First-principles data

crystal  symmetry  case  method  remark  result  measured
HfTiGe2Si2  C2  -  PET-OMat-S (machine-learned potential)  without LO-TO splitting  highest optical phonon frequency at Γ 347 1/cm  -
In2Al5PAs6  P1  neutral P on the Al site (site 1 of 5), periodic cell with 28 atoms  HSE06@PBE  -  computed E_LUMO − E_HOMO 0.487 eV  -
Cu2SnS3  Cc  (010) surface, 17.2 Å film  r2SCAN+rVV10  -  VBM depth below vacuum 5.1 eV  Cu2SnS3 (Cc): ionisation energy 5.18 eV (powder, photoemission yield spectroscopy)
TiSnSe4  P2/m  sheet, 2 layers  GGA-PBEsol  -  computed band gap E_g 0.0 eV  -
Sn2ZrPtTe2S2Se4  -  isolated sheet  HSE06@PBE  -  computed band gap E_g 0.5 eV  -
Ga2NP (11-20)  R3m  thickness t = 7.0 Å  GGA-PBEsol  -  surface energy γ 0.6 J m-2  -
PbCl2-type calcium fluoride (010)  -  thickness t = 5.5 Å  GGA-PBEsol  -  computed band gap E_g 7.0 eV  bulk CaF2 (Fm-3m): optical gap 11.2 eV (VUV reflectance)
indium monosulfide  C2/m  isolated sheet, 1 layer thick  PBE+D3(BJ)  -  VBM depth below vacuum 5.8 eV  -